- B33 HfPt: vdW-DF-cx mean atomic volume 18.3 Å3/atom [experiment: HfPt (Pm-3m): volume = 16.85 Å³/atom (diffraction)]
- Cu₄O₃ (space group #141): r2SCAN0 mean atomic volume 11.7 Å3/atom [experiment: volume = 12.09 Å³/atom (diffraction)]
- AgTe (space group #62): HSEsol mean atomic volume 25.4 Å3/atom [experiment: volume = 25.74 Å³/atom (diffraction)]
- Nd₂Ti₂O₇ (space group #4): HSEsol mean atomic volume 12.0 Å3/atom [experiment: volume = 12.25 Å³/atom (diffraction)]